Simulation summary

| Compound | Space group | System | measured | Theory | Remark | Heat of formation [eV/atom] |
|---|---|---|---|---|---|---|
| K₄HfTi₃S₈ | R3̄m, No. 166 | - | - | MS0 | doubtful: it includes the strain energy of another functional's geometry | -1.50 |
| Nb₅Ru | Cmmm, No. 65 | - | - | OFR2 | doubtful: it includes the strain energy of another functional's geometry | -0.16 |
| Sc₈Ir₄ZnIn | C2/m, No. 12 | - | - | DFT-LDA | doubtful: it includes the strain energy of another functional's geometry | -0.71 |
| TaPt₂S₃Se₃ | Cm, No. 8 | freestanding sheet, 1L | - | rVV10 | - | -0.42 |
| In3P2As | C2 | - | - | DFT (PBEsol) | - | -0.20 |
| Ti₂CoPd | P4/mmm, No. 123 | - | - | r²SCAN+rVV10 | - | -0.44 |
| TaMoS₃Se | Cm, No. 8 | freestanding sheet, 1L | - | MACE-MPA-0 (machine-learned potential) | doubtful: it includes the strain energy of another functional's geometry | -0.91 |
| TaNb₄Se₂S₂ | C2/m, No. 12 | - | - | BEEF-vdW | doubtful: it includes the strain energy of another functional's geometry | -0.75 |
| Ta₂CrS₆ | C2/m, No. 12 | freestanding sheet, 1L | - | r2SCAN meta-GGA | doubtful: it includes the strain energy of another functional's geometry | -1.12 |
| VWRu | P4/nmm, No. 129 | - | - | optB88-vdW | doubtful: it includes the strain energy of another functional's geometry | -0.10 |
| LaAu2Zn2 | I4/mmm | - | - | HSE06 hybrid DFT | doubtful: it includes the strain energy of another functional's geometry | -0.59 |
| Pt₂Al | Pnma, No. 62 | - | Pt2Al (Pmma): formation enthalpy = -264 kJ/mol, or -0.9121 eV/atom (quoted from the de Boer 1988 and Pretorius 1991 compilations) | TM | doubtful: it includes the strain energy of another functional's geometry | -0.82 |